Computed values

According to r2SCAN, Mg₂La₃In [Cmmm] has a calculated band gap of 0.0 eV.
According to PBEsol, VMnCoNi [Pmmm] (remark: doubtful) has a bulk modulus of 225 GPa.
At the mBJ level, LiBa4Ta3O12 [Im-3m] (remark: doubtful) shows a hole mass (harmonic mean over directions) of 2.381 m_e.
According to r2SCAN+D3(BJ), Cd₅PbS₃Se₃ [P3m1] has a hole mass (harmonic mean over directions) of 0.459 m_e.
According to vdW-DF-cx, PdCrTe₄ [P2/m] has a volume of 25 Å³ per atom.
At the PET-OMat-S (machine-learned potential) level, RhPdNi2Ga2 [P4mm] (remark: without LO-TO splitting) shows a highest zone-center phonon of 254 cm⁻¹.
In experiments on Cs2UO2Cl4 (C2/m), the volume is 28.58 Å³/atom (100 K, diffraction). According to PET-OMat-S+D3(BJ) (machine-learned potential), cesium uranyl chloride [C2/m] has a volume of 29 Å³ per atom.
According to v2-sregTM, C3H12AlN [R3m] (+3.6% biaxial strain in the (11-20) plane, other dimensions held) has a calculated smallest direct gap of 5.547 eV.
At the LDA level, Pd₃Ag₂Sn [Cmmm] shows a calculated band gap of 0.0 eV.
According to r2SCAN, ordered AlP₀.₅As₀.₂₅Sb₀.₂₅ [P3m1] has a formation energy of -0.5 eV per atom.
According to r2SCAN, monoclinic Cu₂SiS₃ (strained +3.6% in shear between [100] and [010]) has an electron effective mass of 0.27 electron masses.
At the PET-OMAD-S (machine-learned potential) level, LaYSbP [R3m] shows an elastic constant C44 of 52.48 GPa, a Poisson's ratio (Hill average) of 0.305, a longitudinal speed of sound in a polycrystal of 4.336 km/s, a transverse speed of sound in a polycrystal of 2.295 km/s and an elastic Debye temperature of 252.7 K.
According to MACE-MPA-0 (machine-learned potential), MoIr₂Co [Cmcm] has a volume of 14 Å³ per atom.
According to PBEsol, PbZn₇S₇Se [P3m1] has a volume of 21 Å³ per atom.
At the SCAN+rVV10 level, Y₄CGa₂ [I4/mmm] (with the lattice vectors of Y₄CSn₂) shows a density of states within about 0.2 eV of the Fermi level of 0.741 states/eV per atom.
According to PBEsol+DMFT, TaCoS₅ [Cmcm] has a largest lasting moment of a d shell in the paramagnet of 0.293 μB, a largest instantaneous moment of a d shell of 1.381 μB and a mass enhancement of the quasiparticles of 1.213.